First-principles data

- SrCaSn (F-43m, no. 216): LDA elastic constant C44 15.96 GPa, Poisson's ratio (Hill average) 0.259, longitudinal speed of sound in a polycrystal 3.922 km/s, transverse speed of sound in a polycrystal 2.237 km/s, elastic Debye temperature 223.0 K
- RbBrCl2 (R-3m, no. 166): PET-MAD-S 1.6 (machine-learned potential) formation energy -1.28 eV/atom [lab value: RbBrCl2 (phase not stated): formation enthalpy = -116.2 kcal/mol (298 K)]
- In3GaSb2 (P-3m1): HSE06 theoretical band gap 0.00 eV
- Rb2KTlI4 (P2/m, no. 10), +2.4% uniaxial strain along [100], other dimensions held: LMBJ theoretical band gap 4.63 eV
- WTiC2 (P31m, no. 157): HSE06 (remark: without LO-TO splitting) highest zone-center phonon 832 cm-1
- SrAgBr6 (P-1, no. 2): HSE06 theoretical band gap 0.00 eV
- CdP2 (Pna2_1, no. 33), +2.4% biaxial strain in the (001) plane: M05-2X theoretical band gap 3.97 eV [lab value: unstrained CdP2 (P43212): band gap = 2.02 eV (single crystal, 293 K)]
- MgBeGe2AsP3 (P1, no. 1): PBEsol (remark: doubtful) mean electronic relative permittivity 11.34, long-wavelength refractive index (mean over directions) 3.368